First-principles data

FePd2Cu (space group P4/mmm) was studied in EAM (force field), where its atomic volume equals 13 A^3/atom.

Within DFT-PBEsol, InBiTe2 (space group R-3m) is found to have an atomic volume of 32 A^3/atom.

Ta2Mo2CoIrRh2 (space group Pmmm) ((1+1) SL) was studied in HSE12, where its atomic volume equals 14 A^3/atom.

Within SevenNet-0 (machine-learned potential), TaSbRh6 (space group P4/mmm) ((1+1) SL) is found to have an atomic volume of 15 A^3/atom.

Within DFT-HSE06, LiNbO3-type zinc metatitanate is found to have an atomic volume of 10 A^3/atom.

ordered NbSe0.5S0.5 (space group Pmm2) ((1+1) SL) was studied in DFT-PBEsol, where its atomic volume equals 16 A^3/atom.

Within SevenNet-l3i5 (machine-learned potential), Al2PBi (space group R-3m) is found to have an atomic volume of 21 A^3/atom.

ordered Zr0.5Ti0.5GeO4 (space group P2/c) ((2+2) SL) was studied in DFT-r2SCAN, where its atomic volume equals 11 A^3/atom.

CrMnO4 (space group Cmcm) was studied in DFT-PBEsol (remark: not the ground state), where its atomic volume equals 12 A^3/atom. As measured, CrMnO4 (Cmcm) has a volume of 12.84 Å³/atom (298 K, diffraction).

Within DFT-PBEsol, LaIrAs (space group I41md) is found to have an atomic volume of 22 A^3/atom.

gamma′-TaCo3 was studied in PET-OMat-S (machine-learned potential), where its atomic volume equals 12 A^3/atom. In the lab, it shows a volume of 12.36 Å³/atom (diffraction).

HfIn3 (space group I4/mmm) was studied in DFT-PBEsol, where its atomic volume equals 21 A^3/atom.

ordered CaMg2Se1.5S1.5 (space group P2/m) ((1+1) SL) was studied in DFT-r2SCAN, where its atomic volume equals 21 A^3/atom.

NbVC2 (space group Pmmm) ((3+3) SL) was studied in HISS, where its atomic volume equals 10 A^3/atom.

La2NiPtGe4 (space group C2/m) (2 + 2 superlattice) was studied in DFT-PBEsol, where its atomic volume equals 20 A^3/atom.

Within DFT-r2SCAN, ordered Fe3Si0.5Ge0.5 (space group Pm-3) ((1+1) SL) is found to have an atomic volume of 12 A^3/atom.

Within SevenNet-0 (machine-learned potential), ordered Ba0.5Sr0.5O4 (space group P2/m) ((1+1) SL) (remark: doubtful: it relaxed to a cell whose proportions differ from the given one's by over 8%) is found to have an atomic volume of 19 A^3/atom.

BeAl2Te4 (space group I-4) was studied in PET-OMat-S+D3(BJ) (machine-learned potential), where its atomic volume equals 28 A^3/atom.

ordered CuCNSe0.5S0.5 (space group P3m1) ((2+2) SL) was studied in DFT-HSE06, where its atomic volume equals 19 A^3/atom.

Ti8VMo (space group P4/m) (1 + 1 superlattice) was studied in DFT-r2SCAN, where its atomic volume equals 17 A^3/atom.

Within DFT-PBEsol, Ta2Mo3W3 (space group Pmmn) (2 + 2 superlattice) is found to have an atomic volume of 16 A^3/atom.

B2 RhIn was studied in DFT-PBEsol, where its atomic volume equals 16 A^3/atom. Measurements on it find a volume of 16.32 Å³/atom (diffraction).

Within DFT-r2SCAN, tetragonal dichromium boride is found to have an atomic volume of 9 A^3/atom. In experiments on it, the volume is 9.67 Å³/atom (diffraction).

IrSnS (space group P2_1/c) was studied in DFT-r2SCAN, where its atomic volume equals 19 A^3/atom.

Al2Te3 (aluminium telluride) (space group I4_1md) was studied in DFT-PBEsol, where its atomic volume equals 35 A^3/atom.

TiGeO4 (space group Cmmm) ((1+1) SL) was studied in SCAN, where its atomic volume equals 10 A^3/atom.

ordered Cd0.5Hg0.5Se (space group P-4m2) ((3+3) SL) was studied in Stillinger-Weber (force field), where its atomic volume equals 28 A^3/atom.

Within DFT-PBEsol, MgY3Al2 (space group P4/mmm) is found to have an atomic volume of 24 A^3/atom.

Within MACE-MPA-0 (machine-learned potential), Ti4IrCu (space group P4/mmm) is found to have an atomic volume of 15 A^3/atom.

Within DFT-PBEsol, ordered Cs0.5Rb1.5PtBiSb (space group Amm2) ((1+1) SL) is found to have an atomic volume of 36 A^3/atom.

Within SevenNet-0 (machine-learned potential), TaNbFe (space group Fmmm) is found to have an atomic volume of 16 A^3/atom.

Within DFT-PBEsol, SnPbSb2O4Cl2 (space group Amm2) is found to have an atomic volume of 18 A^3/atom.